## ordered W0.2Mo0.8 (space group No. 139)
MACE-MPA-0 (machine-learned potential) results
atomic volume: 16.1 Å³/atom

## MgHg3S4 (space group Pm)
PET-OMat-S (machine-learned potential) results
atomic volume: 26.0 Å³/atom

## α-NaAlO2 (space group No. 166)
PBE+D3 results
atomic volume: 9.5 Å³/atom

## ordered Sc0.5Ga0.5N (space group No. 74)
PET-OMAD-S (machine-learned potential) results
atomic volume: 10.4 Å³/atom

## willemite-II Si3N4, biaxially strained by -1% in the (001) plane
MACE-MPA-0 (machine-learned potential) results
atomic volume: 9.7 Å³/atom
lab value: unstrained Si3N4 (P63/m): volume = 10.42 Å³/atom (diffraction)

## PdPt3GeSi (space group No. 51)
MACE-MPA-0 (machine-learned potential) results
atomic volume: 15.3 Å³/atom

## ScAlO3 (space group R-3c)
PBEsol results
atomic volume: 9.4 Å³/atom
lab value: ScAlO3 (Pnma): volume = 9.30 Å³/atom (diffraction)

## HfSiO4 (space group F-43m)
PET-OMat-S (machine-learned potential) results
atomic volume: 23.3 Å³/atom
lab value: HfSiO4 (I41/amd): volume = 10.73 Å³/atom (diffraction)

## AuAg3 (space group Pmmn), -2.4% uniaxial strain along [010]
PET-OMat-S (machine-learned potential) results
atomic volume: 17.7 Å³/atom

## GaBP2 (space group No. 160)
PBE+D3 results
atomic volume: 15.9 Å³/atom

## Hg3SO6 (space group No. 152), biaxially strained by +1.2% in the (0001) plane
rev-vdW-DF2 results
atomic volume: 15.0 Å³/atom
lab value: unstrained Hg3SO6 (P31): volume = 14.37 Å³/atom (diffraction)

## BaSrZr2O6 (space group No. 65)
PBE results
atomic volume: 14.7 Å³/atom

## colquiriite-type LiCaCrF6
PBEsol results
atomic volume: 12.1 Å³/atom

## CsBrF6 (space group No. 148), -0.75% [0001] uniaxial strain
PET-OMat-S (machine-learned potential) results
atomic volume: 19.5 Å³/atom
lab value: unstrained CsBrF6 (R-3): volume = 17.48 Å³/atom (diffraction)

## B20 CoSi (space group P213), -1.5% biaxial strain in the (001) plane
PET-OMat-S+D3(BJ) (machine-learned potential) results
atomic volume: 10.3 Å³/atom

## rhombohedral LaAlO3 (space group No. 167), biaxially strained by -0.8% in the (0001) plane
optB88-vdW results
atomic volume: 11.0 Å³/atom
lab value: unstrained LaAlO3 (R-3c): volume = 10.85 Å³/atom (diffraction)

## Co2CuAl2 (space group No. 166), biaxially strained by -3.6% in the (0001) plane
PBE results
atomic volume: 12.1 Å³/atom

## BaSrHf2O6 (space group No. 123), P4/mmm-ordered, unlike-pair fraction 33%
MACE-MPA-0 (machine-learned potential) results
atomic volume: 14.5 Å³/atom

## EuTiO3 (space group No. 221)
SevenNet-0 (machine-learned potential) results
atomic volume: 12.2 Å³/atom
lab value: volume = 11.91 Å³/atom (diffraction)

## CuAl7 (space group Pmmm)
PBEsol results
atomic volume: 15.5 Å³/atom

## C40 NbSi2 (space group P6422)
PET-MAD-S 1.6 (machine-learned potential) results
atomic volume: 14.5 Å³/atom
lab value: volume = 14.60 Å³/atom (diffraction)

## BaSrHfTiO6 (space group No. 47)
PBE results
atomic volume: 13.6 Å³/atom

## NbAs (space group No. 109), biaxially strained by +2% in the (110) plane
PBEsol results
atomic volume: 17.7 Å³/atom
lab value: unstrained NbAs (I41md): volume = 17.39 Å³/atom (diffraction)

## LaHgGa (space group No. 187)
PBE results
atomic volume: 25.6 Å³/atom

## RhNi2Al6 (space group No. 12), at p = 15 GPa
optB88-vdW results
atomic volume: 14.6 Å³/atom

## ordered Ga0.5Al0.5P (space group No. 160), +1.5% [1-100] uniaxial strain
GFN1-xTB (tight binding) results
atomic volume: 22.1 Å³/atom

## Ni4SiGe3 (space group Pmn21), +1.5% uniaxial strain along [001]
r2SCAN results
atomic volume: 13.0 Å³/atom

## NaYAsBr (space group No. 123)
optB88-vdW results
atomic volume: 25.3 Å³/atom

## Si-XII, at p = 5 GPa
LDA results
atomic volume: 16.5 Å³/atom
lab value: Si (Fd-3m) at ambient pressure: volume = 20.02 Å³/atom (298 K, diffraction)

## Nb2O5 (space group No. 11), -2.4% [100] uniaxial strain
PBE+D3(BJ) results
atomic volume: 12.7 Å³/atom
lab value: unstrained Nb2O5 (C2/c): volume = 11.91 Å³/atom (diffraction)

## Sb2Os2O7 (space group No. 227)
SevenNet-0 (machine-learned potential) results
atomic volume: 12.2 Å³/atom

## Li4PbSe2I2 (space group No. 123), +2.4% [100] uniaxial strain
PET-MAD-S 1.6 (machine-learned potential) results
atomic volume: 28.0 Å³/atom